Simulation summary

Task: estimate the DFT-PBE result for rhombohedral Al3 Ga1 O6 (R-3).
Answer: volume 9.6 Å³ per atom

Q: What does MEAM (force field) give for orthorhombic silicon carbide (SiC) (Iba2)?
A: The volume is 9.7 Å³ per atom.
When SiC (27-layer polytype, R3m) is measured, the volume is 10.34 Å³/atom (diffraction).

Task: estimate the DFT-PBE result for Sn2GeSiO8 (C2).
Answer: volume 17.6 Å³ per atom

Task: estimate the PET-OMat-S (machine-learned potential) result for CuPt-ordered GaAlAs2 (R3m).
Answer: volume 23.7 Å³ per atom